Simulation summary

Within PBEsol+SOC, InAlSb2 (#115) (+1% equibiaxial strain in (001)) is found to have a computed band-gap energy of 0.23 eV. Within DFT-PBEsol, BaPbF2Br2 (#99) is found to have a computed band-gap energy of 3.25 eV. Within DFT-HSE06, InGa2AlSb2As2 (#8) ([001] axis strained uniaxially by -2%) is found to have a computed band-gap energy of 0.88 eV. Within DFT-HSE06, Ta10SiGe (#12) is found to have a computed band-gap energy of 0.00 eV. Within rev-vdW-DF2, Pt2Si (I4/mmm) (+2% uniaxial strain along [001]) is found to have a computed band-gap energy of 0.00 eV. half-Heusler TiPtGe (+1.6% equibiaxial strain in (001)) was studied in DFT-r2SCAN, where its computed band-gap energy equals 0.99 eV. Ta2Ti2VN5 (#187) was studied in HISS, where its computed band-gap energy equals 0.00 eV. Pd4Ag3 (#139) (lattice fixed to that of Au4Ag3) was studied in PBEsol+DMFT, where its computed band-gap energy equals 0.00 eV. Experimentally, WSi2 (hexagonal, P6222) has a band gap of 0.4 eV (film, resistivity vs temperature). Within revTPSS, WSi2 (#181) (lattice fixed to that of MnSi2) (remark: doubtful: the gap is so narrow that the bands may be crossed or inverted) is found to have a computed band-gap energy of 0.03 eV. LiPF6 (#225) was studied in LDA (VWN), where its computed band-gap energy equals 7.44 eV. LaPtPb3 (#107) was studied in N12, where its computed band-gap energy equals 0.00 eV. Within HSE12s+SOC, HfW2C2 (#71) is found to have a computed band-gap energy of 0.00 eV. Within DFT (LDA), TiSnPtS6 (#146) (-2.4% equibiaxial strain in (0001)) is found to have a computed band-gap energy of 0.73 eV. Ga2B2AsP3 (Pm) (on the lattice of Al2B2AsP3) was studied in DFT-HSE06, where its computed band-gap energy equals 0.89 eV. La2Zr2O7 (C2/m) was studied in DFT (LDA), where its computed band-gap energy equals 3.96 eV. Within DD-r2SCANH, Cd4Al2PNO4 (#8) is found to have a computed band-gap energy of 1.49 eV. Within DFT-PBEsol, B4PAsSb2 (#121) is found to have a computed band-gap energy of 0.64 eV. tetragonal SiS2 (#122) was studied in DD-r2SCANH, where its computed band-gap energy equals 4.73 eV. Within DFT-r2SCAN, K5AuI2Br2 (#8) is found to have a computed band-gap energy of 3.77 eV. Within optB88-vdW, CdHg4SeTe4 (R3m) is found to have a computed band-gap energy of 0.00 eV. LaTeBr (#129) (lattice fixed to that of LaTeCl) was studied in WC, where its computed band-gap energy equals 0.00 eV. Within DFT-r2SCAN, Ti3Au2Pb (P4/mmm) is found to have a computed band-gap energy of 0.00 eV. Mg5Cd3C4 (#215) was studied in DFT-HSE06, where its computed band-gap energy equals 0.70 eV. Within SOGGA, SrGe (P21/m) is found to have a computed band-gap energy of 0.00 eV. Within HSE06+D3, TiSe2I2 (#12) is found to have a computed band-gap energy of 1.69 eV. CuY2ScN (#123) was studied in sX-LDA, where its computed band-gap energy equals 0.00 eV. FrPtH (#63) was studied in DFT-HSE06, where its computed band-gap energy equals 1.36 eV. NbWSiC3 (#156) (+1.6% biaxial strain in (10-10), no Poisson relaxation) was studied in r2SCAN-L, where its computed band-gap energy equals 0.00 eV. Experimentally, unstrained MgZn3Te4 (alloy, F-43m) has a band gap of 2.4 eV (UV-vis-NIR transmittance). Within TASK, MgZn3Te4 (#215) (+3% equibiaxial strain in (110)) is found to have a computed band-gap energy of 2.33 eV. As measured, AgAlSe2 (chalcopyrite, I-42d) has a band gap of 2.55 eV. Within DFT-HSE06, AgAlSe2 (Pmn21) is found to have a computed band-gap energy of 0.78 eV. Measurements on unstrained HfO2 (monoclinic, P21/c) find a band gap of 5.8 eV. Within GW (G0W0@HSE06), m-HfO2 ([001] axis strained uniaxially by +1%) is found to have a computed band-gap energy of 6.19 eV. When unstrained YCuO2 (phase not stated) is measured, the optical gap is 3.5 eV. Within GW (G0W0@r2SCAN), 2H delafossite YCuO2 (+1% biaxial strain in (0001), no Poisson relaxation) is found to have a computed band-gap energy of 3.65 eV.